{"compound": "anatase-type ZrO2", "method": "DD-r²SCANH", "theoretical energy band gap [eV]": 6.7, "experiment": "ZrO2 (monoclinic, P21/c): band gap 5.83 eV (direct)"}
{"compound": "LaAgOS", "space_group": "#67", "system": "at the lattice parameters of LaAuOS", "method": "HISS+SOC", "theoretical energy band gap [eV]": 2.8}
{"compound": "Mn2P", "space_group": "P4/nmm", "system": "on the lattice of Mn2As", "method": "HSE06", "theoretical energy band gap [eV]": 0.0, "experiment": "unstrained Mn2P (P-62m): band gap 0 eV (a metal, no gap)"}
{"compound": "Co4P4SeS3", "space_group": "R3", "method": "r2SCAN", "theoretical energy band gap [eV]": 1.3}
{"compound": "AgHg2ScSe3S", "space_group": "#8", "method": "evGW@r²SCAN", "theoretical energy band gap [eV]": 1.7}
{"compound": "V7Rh", "space_group": "Im-3m", "method": "HSE06", "theoretical energy band gap [eV]": 0.0}
{"compound": "In2AlP2Sb", "space_group": "#156", "system": "at the lattice parameters of In2AlP2As", "method": "B1WC", "theoretical energy band gap [eV]": 1.4}
{"compound": "BaSrHgSb2", "space_group": "#36", "method": "r²SCAN0+SOC", "theoretical energy band gap [eV]": 1.1}
{"compound": "R-Nb2O5", "method": "evGW@r²SCAN", "theoretical energy band gap [eV]": 4.4, "experiment": "Nb2O5 (phase not stated): band gap 3.4 eV (approximate)"}
{"compound": "TiRhP", "space_group": "#216", "method": "HSE06", "theoretical energy band gap [eV]": 1.7}
{"compound": "Zr2VGa3", "space_group": "R-3m", "method": "AM05", "theoretical energy band gap [eV]": 0.0}
{"compound": "2H-YCuO2", "space_group": "P63/mmc", "system": "+1% biaxial strain in the (0001) plane", "method": "r²SCAN+rVV10", "theoretical energy band gap [eV]": 2.9, "experiment": "unstrained YCuO2 (phase not stated): optical gap 3.5 eV"}
{"compound": "BeS", "space_group": "P-3m1", "system": "-2% biaxial strain in the (0001) plane", "method": "HSE06+D3", "theoretical energy band gap [eV]": 4.6, "experiment": "unstrained BeS (F-43m): band gap 5.5 eV"}
{"compound": "SrYPt2", "space_group": "Amm2", "method": "HSE06", "theoretical energy band gap [eV]": 0.0}
{"compound": "KNO3-III", "method": "r2SCAN", "theoretical energy band gap [eV]": 3.5}
{"compound": "As4Te3", "space_group": "#166", "system": "under 1.5 GPa pressure", "method": "OFR2", "theoretical energy band gap [eV]": 0.0}
{"compound": "YSc4AlN6", "space_group": "#47", "method": "HSE06", "theoretical energy band gap [eV]": 1.2}
{"compound": "In4BP4As", "space_group": "#119", "system": "under 1 GPa pressure", "method": "r2SCAN", "theoretical energy band gap [eV]": 0.3}
{"compound": "SnGeSi", "space_group": "#164", "method": "r2SCAN", "theoretical energy band gap [eV]": 0.0}
{"compound": "alpha-GeTe", "space_group": "R3m", "method": "TPSS", "theoretical energy band gap [eV]": 0.5, "experiment": "optical gap 0.8 eV (crystalline, approximate absorption edge, probably Burstein-shifted above the true gap)"}
{"compound": "Li2HgSnTe4", "space_group": "#121", "method": "vdW-DF2", "theoretical energy band gap [eV]": 0.2}
{"compound": "CsNdS2", "space_group": "#194", "system": "under 1 GPa pressure", "method": "SOGGA", "theoretical energy band gap [eV]": 0.0}
{"compound": "Sr2CN2F2", "space_group": "#164", "method": "HISS", "theoretical energy band gap [eV]": 5.6}
{"compound": "Pb5S2SeTe2", "space_group": "#12", "method": "B3LYP+SOC", "theoretical energy band gap [eV]": 0.6}